Computed values

According to r2SCAN, neutral platinum on the tungsten site (Pt_W) (next to 4 Pt, 4 Ru and 4 W) in W3Ru3Pt2 (Pmmm) (supercell size: 32 atoms) has a mean radial shift ⟨Δr⟩ of the defect's first neighbours (negative if inward) of 0.014 Å and a maximum host-atom displacement of 0.036 Å. Experiment gives LaCrO3 (Pnma) a formation enthalpy of -1536 kJ/mol (298.15 K, from solid-state cell emf measured at 875-1175 K). According to HSE06, LaCrO3 (R-3c) (remark: not the ground state; doubtful: it includes the strain energy of another functional's geometry) has a ΔE_f of -3.08 eV per atom. According to r2SCAN, bismuth at the tin position (Bi_Sn) in La3SnO3 (C2/m) (1 out of 4) (remark: doubtful: the average over energy may be far from the value at the Fermi level itself, and can even change the other way) has a density of states within about 0.4 eV of the Fermi energy of 0.203 states/eV per atom. At the PET-OMAD-S+D3(BJ) (machine-learned potential) level, ScBi3S6(001) surface (P21/m) (11.0 Å slab) shows a surface formation energy of 0.66 J/m². At the HSE06 level, selenium at the sulfur position (Se_S) (site 3 of 3) in Cd3S2Te (Fdd2) (1 out of 8) (remark: doubtful: it includes the strain energy of another functional's geometry) shows an energy of substitution of -0.05 eV. At the MACE-MPA-0 (machine-learned potential) level, Nb3W4Mo (P4mm) shows a ΔE_f of -0.03 eV per atom. At the r2SCAN level, silicon at the boron position (Si_B) (site 2 of 4) in Ga3AlB4N8 (P3m1) (x_Si = 25%) (remark: doubtful: the run may have ended in a false, metastable or unconverged electronic or spin state) shows a total magnetic moment per cell of 0.400 μ_B and a maximum local spin moment of 0.055 μ_B. At the SevenNet-l3i5 (machine-learned potential) level, a neutral copper-site vacancy (V_Cu) in NiCu (P63/mmc) (36-site supercell, μ_Cu at the Cu-rich limit) shows a formation energy of 0.92 eV.